When Ga₃BP₄ in P4̄m2, No. 115 is calculated with PBEsol, the atomic volume is 17.7 Å3/atom. We ran r²SCAN+SOC on KRbLaYTe₄ in P2/m, No. 10 (under biaxial strain of +1.6% in the (001) plane) and found that its atomic volume is 39.4 Å3/atom. We ran r²SCAN on Mg₄Hg₂Te₃S₃ in P1, No. 1 and found that its atomic volume is 28.7 Å3/atom. We ran LAK on Hf₄Mo in R3̄m, No. 166 and found that its atomic volume is 21.5 Å3/atom. When nickel cyanamide in R3̄m, No. 166 (under biaxial strain of -1.5% in the (0001) plane) is calculated with r²SCAN, the atomic volume is 9.6 Å3/atom. In experiments on unstrained NiCN2 (P63/mmc), the volume is 9.98 Å³/atom (293 K, diffraction). When SnSi₅As₈ in Pm, No. 6 is calculated with LDA, the atomic volume is 23.0 Å3/atom. When InAlP₂ in P3m1, No. 156 (-0.75% axial strain in the [0001] direction) is calculated with LDA, the atomic volume is 22.2 Å3/atom. When CaNi₄GeP₂ in P4/mmm, No. 123 is calculated with r²SCAN, the atomic volume is 13.7 Å3/atom. We ran LDA on Cu₃SbSe₄ in I4̄2m, No. 121 and found that its atomic volume is 21.6 Å3/atom. In the lab, Cu3SbSe4 (I-42m) shows a volume of 22.59 Å³/atom (diffraction). We ran LDA on Zr₃FeZn₂ in P4/mmm, No. 123 and found that its atomic volume is 16.4 Å3/atom. When In₇P₂As₃Sb₂ in R3m, No. 160 (-2.25% axial strain in the [11̄00] direction) is calculated with PET-OMat-S (machine-learned potential), the atomic volume is 30.3 Å3/atom. We ran r²SCAN+SOC on MgZrAuZn in F4̄3m, No. 216 and found that its atomic volume is 18.0 Å3/atom. We ran HSE06 on CsGaPH in P3m1 and found that its atomic volume is 23.2 Å3/atom. We ran HSE06 on Ti2Pd in Fmmm and found that its atomic volume is 15.9 Å3/atom. As measured, Ti2Pd (I4/mmm) has a volume of 16.00 Å³/atom (diffraction). When ZnHfF₆ in Fm3̄m, No. 225 is calculated with HSE06, the atomic volume is 16.3 Å3/atom. We ran rVV10 on Co₂CrTe₄ in P4̄2m, No. 111 (remark: not the ground state) and found that its atomic volume is 26.1 Å3/atom. We ran PBEsol+D3(BJ) on CuGa2AsS2 in I-4m2 and found that its atomic volume is 19.5 Å3/atom. We ran PET-OMat-S (machine-learned potential) on CaRu₂Sb₂ in I4/mmm, No. 139 and found that its atomic volume is 22.2 Å3/atom. When Ca₃IrC₄ in C2/m, No. 12 is calculated with HSE06, the atomic volume is 16.2 Å3/atom. When Be3Zn2SeTe4 in R3m (-1.5% uniaxial strain along [11-20]) is calculated with r²SCAN, the atomic volume is 23.6 Å3/atom. When BaPtPb₃ in I4mm, No. 107 is calculated with MACE-MPA-0 (machine-learned potential), the atomic volume is 31.1 Å3/atom. We ran rVV10 on Cu2C4N2H4IBr in P1 and found that its atomic volume is 14.4 Å3/atom. We ran r²SCAN+D3(BJ)-ATM on Sr₄SiGeO₈ in F222, No. 22 and found that its atomic volume is 15.4 Å3/atom. We ran PET-OMat-S+D3(BJ) (machine-learned potential) on WMoS₃Se in P3m1, No. 156 (under 4 GPa pressure) and found that its atomic volume is 17.0 Å3/atom. We ran r²SCAN+rVV10 on SnTe2 in P-3m1 and found that its atomic volume is 30.7 Å3/atom. We ran PET-OMat-S (machine-learned potential) on Ni₃Zn₃Si in R3̄m, No. 166 and found that its atomic volume is 13.0 Å3/atom. When delafossite LaCuO₂ is calculated with optPBE-vdW, the atomic volume is 18.5 Å3/atom. Experimentally, LaCuO2 (R-3m) has a volume of 18.10 Å³/atom (diffraction). When HfZr₂PbO₈ in I4̄2m, No. 121 (under 2.5 GPa pressure) is calculated with SevenNet-l3i5 (machine-learned potential), the atomic volume is 11.8 Å3/atom. We ran r²SCAN on Co₄AlIn₂Ge in Pmmm, No. 47 (under biaxial strain of +3% in the (001) plane) and found that its atomic volume is 13.9 Å3/atom. When Zn2BiS in R-3m is calculated with r²SCAN+rVV10, the atomic volume is 20.0 Å3/atom. We ran r²SCAN on CsLaTe₂ in R3m, No. 160 and found that its atomic volume is 44.1 Å3/atom. We ran r²SCAN on lithium metatantalate in Cmmm, No. 65 and found that its atomic volume is 12.8 Å3/atom. Measurements on LiTaO3 (R3c) find a volume of 10.56 Å³/atom (diffraction).